Task: estimate the GW (G0W0@PBE) result for B1 LiH.
Answer: theoretical band gap 4.83 eV

Task: estimate the GW (G0W0@PBE) result for antifluorite Li$_{2}$Te in Fm$\bar{3}$m, #225.
Answer: theoretical band gap 3.78 eV

Task: estimate the GGA-PBE result for rock salt LaS in Fm$\bar{3}$m, #225 (at 2 gigapascals).
Answer: theoretical band gap 0.00 eV
Measurements on LaS (Fm-3m) at ambient pressure find a band gap of 0 eV (a metal, no gap).

Task: estimate the PBE+SOC result for rock salt NbC in Fm$\bar{3}$m, #225 (+0.8% isotropic strain within the (001) plane).
Answer: theoretical band gap 0.00 eV
In experiments on unstrained NbC (NaCl type, Fm-3m), the band gap is 0 eV (a metal, no gap).

Q: What does GW (G0W0@PBEsol) give for rock salt BaS in Fm$\bar{3}$m, #225?
A: The theoretical band gap is 3.48 eV.
Experiment gives BaS (Fm-3m) an optical gap of 3.88 eV (at an unstated temperature).

Q: What does GGA-PBEsol give for In$_{2}$Au in Fm$\bar{3}$m, #225 (under biaxial strain of -3% in the (001) plane, other dimensions fixed)?
A: The theoretical band gap is 0.00 eV.
In the lab, unstrained In2Au (Fm-3m) shows a band gap of 0 eV (a metal, no gap).

Q: What does WC give for NbTiCN in Pmm2, #25?
A: The theoretical band gap is 0.00 eV.

Q: What does LDA give for full-Heusler Pd$_{2}$LiGe?
A: The theoretical band gap is 0.00 eV.
As measured, Pd2LiGe (Fm-3m) has a band gap of 0 eV (a metal, no gap).

Task: estimate the WC result for B2 PtSc in Pm$\bar{3}$m, #221.
Answer: theoretical band gap 0.00 eV
Experimentally, PtSc (Pm-3m) has a band gap of 0 eV (CsCl type, a metal, no gap).

Q: What does HSE06@PBE give for rock salt LiF?
A: The theoretical band gap is 11.44 eV.
When it is measured, the band gap is 14.2 eV.

Q: What does PBE+U give for Zn$_{2}$STe in R3m, #160 (uniaxial ε_[0001] = -1.5%, ε$_{⊥}$ = 0)?
A: The theoretical band gap is 0.53 eV.
As measured, unstrained ZnS0.5Te0.5 (alloy) has a band gap of 2.36 eV.

Q: What does r²SCAN give for B1 CaO (at 15 gigapascals)?
A: The theoretical band gap is 4.17 eV.
Experiment gives CaO (Fm-3m) at ambient pressure a band gap of 7.03 eV.

Task: estimate the GW (G0W0@PBE) result for GaAl$_{2}$N$_{3}$ in P$\bar{3}$m1, #164.
Answer: theoretical band gap 4.24 eV
As measured, GaAl2N3 (alloy, P63mc) has a band gap of 4.87 eV (film, optical transmittance and reflectance).

Q: What does GGA-PBEsol give for cubic perovskite CsCdF3 (+2% biaxial strain in the (001) plane, other dimensions held)?
A: The theoretical band gap is 3.04 eV.

Q: What does SCAN give for AlSb in F$\bar{4}$3m, #216 (ε_[001] = +3%, uniaxial)?
A: The theoretical band gap is 1.25 eV.
Experiment gives unstrained AlSb (F-43m) a band gap of 1.6 eV (300 K).

Task: estimate the GGA-PBEsol result for BaBr$_{2}$ in Pnma, #62 (constrained to the BaCl$_{2}$ lattice).
Answer: theoretical band gap 3.74 eV

Task: estimate the GW (G0W0@PBE) result for Na2O in Fm-3m.
Answer: theoretical band gap 3.70 eV

Task: estimate the revPBE+D3(BJ) result for NaAlGa in P4/nmm (on the lattice of NaAlSi).
Answer: theoretical band gap 0.00 eV

Q: What does LDA give for zincite (ZnO) (+2.4% isotropic strain within the (0001) plane)?
A: The theoretical band gap is 0.81 eV.
Experiment gives unstrained ZnO (P63mc) a band gap of 3.2 eV (300 K).

Q: What does GGA-PBEsol give for hexagonal VSi$_{2}$?
A: The theoretical band gap is 0.00 eV.
In experiments on it, the band gap is 0 eV (a metal, no gap).

Task: estimate the LDA result for CuAu-ordered Ga$_{2}$SbAs in P$\bar{4}$m2, #115.
Answer: theoretical band gap 0.00 eV
In the lab, GaAs0.5Sb0.5 (alloy, F-43m) shows a band gap of 0.81 eV.

Task: estimate the LDA result for CsCl-type GaRu (-1% isotropic strain within the (110) plane).
Answer: theoretical band gap 0.00 eV

Q: What does HSE03 give for cubic ZnSe (+2% isotropic strain within the (110) plane)?
A: The theoretical band gap is 2.06 eV.
As measured, unstrained ZnSe (F-43m) has a band gap of 2.58 eV (298 K, direct).

Q: What does r²SCAN give for anatase TiO2 in I41/amd?
A: The theoretical band gap is 2.51 eV.
When TiO2 (I41/amd) is measured, the band gap is 3.2 eV (anatase).

Task: estimate the LDA result for ZrTa2C3 in I4/mmm.
Answer: theoretical band gap 0.00 eV

Q: What does AM05 give for NbTaN2 in P-3m1 (on the lattice of HfTaN2)?
A: The theoretical band gap is 0.00 eV.

Task: estimate the GGA-PBEsol result for VNb2N3 in P-6m2 (on the lattice of TaNb2N3).
Answer: theoretical band gap 0.00 eV

Task: estimate the GGA-PBEsol result for InScN$_{2}$ in P3m1, #156 (+1.2% isotropic strain within the (0001) plane).
Answer: theoretical band gap 1.33 eV

Task: estimate the r²SCAN result for YSi2 in P6/mmm.
Answer: theoretical band gap 0.00 eV
When YSi2 (phase not stated) is measured, the band gap is 0 eV (metallic, no gap).

Q: What does B3LYP give for TcKS$_{4}$ in I4$_{1}$/a, #88?
A: The theoretical band gap is 1.54 eV.

Q: What does r²SCANh give for zinc blende InP?
A: The theoretical band gap is 1.60 eV.
In experiments on InP (F-43m), the band gap is 1.35 eV (cubic (-43m)).

Task: estimate the GGA-PBE result for D022 Al$_{3}$Ti (at 3 gigapascals).
Answer: theoretical band gap 0.00 eV
In experiments on Al3Ti (phase not stated) at ambient pressure, the band gap is 0 eV (metallic, no gap).